Computed values

* Ag2Cd2P3S9 (C2): HSE06 calculated band-gap energy 2.83 eV
* Rb3PO4 (rubidium orthophosphate) (Pmmn, orthorhombic): HSE06 calculated band-gap energy 5.55 eV
* Cd2Zn2PS2Br (P2_1, monoclinic): r2SCANh calculated band-gap energy 1.73 eV
* ScWN3 (R3c, rhombohedral): an optimally tuned hybrid with spin-orbit coupling calculated band-gap energy 2.07 eV
* B2SeS (R3m, rhombohedral): HSE06 calculated band-gap energy 3.49 eV
* half-Heusler ZrRuTe: an optimally tuned hybrid with spin-orbit coupling calculated band-gap energy 1.29 eV
* GeO2 (I4/m): HSE06 calculated band-gap energy 4.22 eV; vs expt.: GeO2 (rutile, P42/mnm): band gap = 4.68 eV (10 K, optical absorption)
* Cs3Ge3As (R3m, rhombohedral): HSE06 calculated band-gap energy 1.81 eV
* As2S9 (C2221): HSE06 calculated band-gap energy 2.71 eV
* FeCo5Ge2 (P4/mmm): r2SCAN calculated band-gap energy 0.00 eV
* Cr2Zr2TiO12 (Pbcn, orthorhombic): HSE06 calculated band-gap energy 3.31 eV
* chalcopyrite silver indium ditelluride: r2SCAN+rVV10 calculated band-gap energy 0.56 eV; vs expt.: band gap = 0.95 eV (chalcopyrite, thermal gap at 0 K)